DFT results

revPBE run on B31 NiSi(100) slab, 13.0-Å-thick slab finished: computed E_g = 0.00 eV [experimental value: bulk NiSi (Pnma): band gap = 0 eV (a metal, no gap)]
PET-MAD-S 1.6 (machine-learned potential) run on As2SnZn(11-20) slab [P3m1], 6.3-Å-thick slab finished: surface energy γ = 0.61 J/m2
SCAN run on inverse Heusler Mn2CoAl [F-43m], (110) surface, 8.0 Å film (remark: doubtful: it includes the strain energy of another functional's geometry) finished: surface energy γ = 1.91 J/m2
PBE run on AlAsGaIn4P5 [Cm] finished: crystal density = 4.361 g/cc, ⟨d_NN⟩ = 2.498 Å, lattice parameter a = 18.04 Å, lattice parameter b = 4.132 Å, cell parameter along the c axis = 8.246 Å, interaxial angle β in the conventional cell = 103.2 degrees